DFT results

tetragonal MgSc₃Mn₂ in P4/mmm, #123, in the unit cell of MgSc₃Ru₂ / hybrid DFT (HSE06) / calculated energy gap: 0.00 eV
CsKSe in P42/mmc, on the lattice of CsKS / SG4 (remark: without LO-TO splitting) / ω_max(Γ): 137 cm⁻¹
rhombohedral Ba₂LaRuO₆ in R-3, #148, uniaxial strain ε = -1% along [0001] / hybrid DFT (HSE06) (remark: not the ground state; without LO-TO splitting) / ω_max(Γ): 761 cm⁻¹
tetragonal In (indium) in I4/mmm, #139, uniaxial strain ∥ [001]: +2%, transverse dimensions constant / DFT (r2SCAN) / product of resistivity and electron mean free path in the ab plane: 7.778 10⁻¹⁶ Ω m² / (ρλ)_c: 7.103 10⁻¹⁶ Ω m²
2H-MoTe2 in P63/mmc, +2% biaxial strain in the (0001) plane / hybrid DFT (HSE06) / calculated lowest direct band-gap energy E_dir: 1.231 eV; vs experiment: unstrained MoTe2 (P63/mmc): smallest direct gap = 1.03 eV (room-temperature photoluminescence)
cubic ZrFe₄Au in F-43m, #216, ε_biax = -0.5% in the (001) plane / HISS / volume per atom: 14.9 Å³/atom
hexagonal PtAu in P6₃/mmc, #194 / PET-MAD-S 1.6 (machine-learned potential) / volume per atom: 16.4 Å³/atom
rhombohedral Ti₂Pt₂GeSi in R3m, #160, uniaxial strain ε = -0.75% along [0001] / DFT (r2SCAN) / calculated energy gap: 1.07 eV
tetragonal Ga₄CN₂O in I-42m, #121, in the unit cell of Al₄CN₂O / DFT (r2SCAN) / wavenumber of the lowest-lying optical phonon at the Brillouin zone centre (negative if imaginary): 175.4 cm⁻¹ / orientationally averaged electronic relative permittivity εr,∞: 5.466 / zero-frequency electronic refractive index (directional average): 2.338 / ne − no: -0.001
trigonal HgF₂ (mercuric fluoride) in P3m1, #156 / rVV10 / volume per atom: 14.8 Å³/atom; vs experiment: HgF2 (Fm-3m): volume = 14.17 Å³/atom (diffraction)
tetragonal Ti₂Pt₂Au₂InAl in P-4m2, #115 / vdW-DF2 / formation energy per atom: -0.54 eV per atom
AsTe3 in Pmmm, on the lattice of SbTe3 / DFT (LDA) / wavenumber of the lowest-lying optical phonon at the Brillouin zone centre (negative if imaginary): -40.80 cm⁻¹
cubic gallium nitride, ε_biax = -0.8% in the (001) plane / DFT (r2SCAN) / volume per atom: 11.4 Å³/atom; vs experiment: unstrained GaN (P63mc): volume = 11.52 Å³/atom (diffraction)
trigonal TiSi₄TaC₆ in P3m1, #156, ε_biax = +1.2% in the (10-10) plane / r2SCAN+SOC / strain energy: 4.699 meV per atom / average in-plane stress (tensile positive): 5.398 GPa
trigonal ordered ZrS₁.₅Te₀.₅ in P3m1, #156, ε_biax = +0.5% in the (0001) plane / r2SCAN+rVV10 / wavenumber of the lowest-lying optical phonon at the Brillouin zone centre (negative if imaginary): 26.17 cm⁻¹
Ag2Si in Immm / PET-OMAD-S (machine-learned potential) / VRH shear modulus G: 15.52 GPa / polycrystalline Young's modulus (Hill): 44.48 GPa / polycrystalline Poisson's ratio ν (Hill average): 0.433 / speed of sound (longitudinal, polycrystalline): 3.951 km s⁻¹ / transverse sound velocity vt of the polycrystalline aggregate: 1.354 km s⁻¹ / θD^el: 182.1 K